Calculated properties

Crystal, Symmetry, Case, Theory, Remark, Result, observed
FeRu₂Al₃, Cmmm, -, DFT-r2SCAN, -, calculated electronic band gap 0.00 eV, -
RuIr3, R-3m, -, DFT-r2SCAN, -, total magnetic moment per atom 0.00 μB per atom, -
LiCo₆Ni₄, P3̄m1, -, DFT-r2SCAN, -, shear modulus G 76 GPa; Young's modulus E 198 GPa, -
Zr6Pd7Al16, Fm-3m, -, DFT-r2SCAN, -, calculated electronic band gap 0.00 eV, -
HfRu₃Al₂, P3̄m1, -, DFT-r2SCAN, -, bulk modulus B 213 GPa, -
Rb3As2Br9, P-3m1, S on Br's site, "r2SCAN+rVV10, against HSE06's band edges", -, acceptor level position above Ev 0.72 eV; depth ΔE of the deepest defect level from the closer of Ec and Ev 0.72 eV, -
LiCaGaAsS, R3̄m, neutral sulfur vacancy (V_S), DFT-r2SCAN, -, M_tot(with vacancy) − M_tot(pristine) 0.00 μ_B, -
Na5Au3Hf4O12, C2/m, -, an optimally tuned hybrid (PBE-based), -, optimally tuned short-range exact-exchange fraction 30.5 %; Wannier function spread (tuning orbital) 1.72 Å², -
lithium orthotantalate, I4̄3m, -, DFT-HSE06, -, calculated minimum direct band gap 6.04 eV, "Li3TaO4 (alloy, Fm-3m): smallest direct gap 4.95 eV (diffuse reflectance)"
HgZn₃Si₄As₈ (201), P222₁, -, DFT-r2SCAN, -, specific surface energy 0.70 J/m2, -
In32Sn8GeS31, P1, -, HSEsol, -, calculated electronic band gap 1.27 eV, -
CaZn₂N₂ (0001), P3̄m1, -, DFT-r2SCAN, "on (0001), with the saddle 0.16 eV below the gas", r2SCAN E_act for surface dissociation of NH₃ (gas-phase initial state) 0.00 eV, -
Cs4AgI3, P4/mmm, -, r2SCAN+rVV10, -, formation energy -1.31 eV per atom, -
Cs₂PtZnBi₂, P4̄m2, -, r2SCAN+rVV10, -, total magnetic moment per atom 0.00 μB per atom, -
AlTiNbO₆, Cmmm, -, DFT-r2SCAN, -, shear modulus G 124 GPa; Young's modulus E 317 GPa, -
GeSi₃, P4̄m2, -, r2SCAN+rVV10, -, bulk modulus B 93 GPa, -